Calculated properties

Task: estimate the PET-OMat-S (machine-learned potential) result for NbSiC2 in P3m1.
Answer: volume 12.5 A^3/atom

Q: What does LDA give for PbHgSTe in Pmm2?
A: The volume is 27.7 A^3/atom.

Q: What does revPBE+D3(BJ) give for zinc blende HgSe?
A: The volume is 29.2 A^3/atom.
Experiment gives it a volume of 28.07 Å³/atom (diffraction).

Task: estimate the r2SCAN result for spinel MgRh2O4.
Answer: volume 11.2 A^3/atom
In experiments on it, the volume is 11.08 Å³/atom (diffraction).